Calculated properties

formula & symmetry & system & theory & remark & result & measured \\
\hline
AlIn3As4 & P-43m & - & PBE & - & a-axis lattice constant 6.068 angstrom; density ρ 4.989 g/cm^3; mean nearest-neighbour (NN) spacing 2.570 angstrom & - \\
ThSi & P63/mmc & +1.5% uniaxial strain along [0001] & PBEsol & - & density of states N(E) averaged over approximately EF ± 0.2 eV 0.384 states/eV per atom; average band velocity magnitude at EF 2.656 10⁵ m/s; strain energy 3.789 meV per atom; applied uniaxial stress (σ > 0 for tension) 2.484 GPa & - \\
SnSrTi2O6 & Amm2 & - & PBEsol & without LO-TO splitting & highest phonon wavenumber at q = 0 (without LO–TO splitting) 722 cm^-1 & - \\
Pb2Si3C3Sn2 & R3m & - & PBE & - & density of states N(E) averaged over approximately EF ± 0.2 eV 0.220 states/eV per atom & - \\
alpha-cristobalite SiO2 & P41212 & - & rigid-ion Morse (force field) & without LO-TO splitting & highest phonon wavenumber at q = 0 (without LO–TO splitting) 1086 cm^-1 & highest zone-centre phonon 1196 cm⁻¹ (powder, infrared spectroscopy) \\
Ge3N4 & P31c & -0.8% biaxial strain in the (0001) plane & PBEsol & - & V/N 12.3 Å3/atom & - \\
W3Mo4 & R-3m & - & r2SCAN & - & V/N 16.2 Å3/atom & - \\
Ru6Ge2Si & P-6 & - & PBEsol & - & density of states N(E) averaged over approximately EF ± 0.2 eV 0.793 states/eV per atom & - \\
TiHfGe2Si2 & C2 & - & PBEsol & - & density of states N(E) averaged over approximately EF ± 0.2 eV 0.340 states/eV per atom & - \\
TaRuIrCo & Pmmm & +1.6% uniaxial strain along [100] & PET-OMat-S (machine-learned potential) & - & V/N 14.1 Å3/atom & - \\
Fe2Co & R32 & -0.75% biaxial strain in the (0001) plane & MEAM (force field) & - & strain energy 1.415 meV per atom; ⟨σ∥⟩ (tension positive) -2.704 GPa & - \\
In4S5Se & C2 & +2.4% biaxial strain in the (010) plane, other dimensions held & PBE & - & mean nearest-neighbour (NN) spacing 2.632 angstrom; shortest Se–neighbor distance in the first coordination shell 2.777 angstrom; longest Se bond length in the first coordination shell 2.811 angstrom & - \\
Hg3ZnTe4 & Cmmm & - & r2SCAN & - & density of states N(E) averaged over approximately EF ± 0.2 eV 0.426 states/eV per atom & - \\
Mo3Ni & Pm-3m & - & PBEsol & - & single-crystal elastic constant C44 147.7 GPa; Hill-averaged Poisson ratio 0.352; polycrystalline longitudinal elastic wave velocity vl 6.074 km s⁻¹; shear sound speed (polycrystalline) 2.901 km s⁻¹; ΘD (elastic) 402.4 K & - \\
ZnO & F-43m & - & GW (G0W0 from PBE) & - & computed energy band gap 1.89 eV & band gap 3.27 eV (zinc blende) \\
TiTaSi4 & F222 & -1% biaxial strain in the (010) plane & PBEsol & - & density of states N(E) averaged over approximately EF ± 0.2 eV 0.257 states/eV per atom; strain energy 4.843 meV per atom; ⟨σ∥⟩ (tension positive) -5.314 GPa & - \\
R8 Si & R-3 & at 2.5 GPa & PET-OMAD-S (machine-learned potential) & - & lowest ω_opt(Γ) (< 0 if imaginary) 114.9 cm^-1 & - \\
BaSrHf2O6 & P4/mmm & - & GLLB-SC & doubtful & mh* (harmonic average over directions) 1.511 m_e & - \\
NbMnCoAl & F-43m & - & r2SCAN & - & me* 1.00 m_e & - \\
wurtzite SiGe & - & -1.5% uniaxial strain along [11-20] & GFN1-xTB (tight binding) & - & V/N 23.0 Å3/atom & - \\
TiWO5 & Amm2 & +2.4% biaxial strain in the (010) plane & PBE & - & strain energy 19.21 meV per atom; ⟨σ∥⟩ (tension positive) 9.490 GPa & - \\
PbSi3C4 & R3m & on the lattice of GeSi3C4 & GFN1-xTB (tight binding) & doubtful: it relaxed to a cell whose proportions differ from the given one's by over 8% & density of states N(E) averaged over approximately EF ± 0.2 eV 0.456 states/eV per atom & - \\
GeSnS2Se2 & P3m1 & - & PBE & doubtful: it includes the strain energy of another functional's geometry & formation energy -0.21 eV atom⁻¹ & - \\
orthorhombic MgSiN2 & Pna21 & - & r2SCAN & - & computed energy band gap 4.75 eV & band gap 5.6 eV (X-ray emission and absorption) \\
Ba3C & P63/mcm & - & AM05 & - & V/N 41.8 Å3/atom & - \\
InBP2 & R3m & - & MACE-MPA-0 (machine-learned potential) & - & formation energy 0.16 eV atom⁻¹ & - \\
ScV2N2Br & P-6m2 & +4.5% uniaxial strain along [1-100] & PBEsol & - & a-axis lattice constant 3.168 angstrom; cell parameter along the c axis 9.206 angstrom; density ρ 5.427 g/cm^3; mean nearest-neighbour (NN) spacing 2.086 angstrom; shortest V–neighbor distance in the first coordination shell 1.974 angstrom; longest V bond length in the first coordination shell 2.021 angstrom & - \\
MoS2 & - & sheet & HSE06@PBE & - & conduction band minimum below the vacuum level 3.90 eV & - \\
tungstenite (WS2) & P63/mmc & - & LDA & - & me* 0.47 m_e & - \\
InGaPSb & Pmm2 & -0.8% biaxial strain in the (010) plane & PBEsol & - & a-axis lattice constant 4.152 angstrom; b-axis length 4.276 angstrom; cell parameter along the c axis 5.981 angstrom; density ρ 5.274 g/cm^3; mean nearest-neighbour (NN) spacing 2.509 angstrom; shortest Sb–neighbor distance in the first coordination shell 2.613 angstrom & - \\
CuAu-type InGaAs2 & - & - & PET-MAD-S 1.6 (machine-learned potential) & - & V/N 25.6 Å3/atom & - \\
rock-salt NaF & Fm-3m & - & GW (G0W0 from LDA) & - & computed energy band gap 10.77 eV & band gap 11.0 eV \\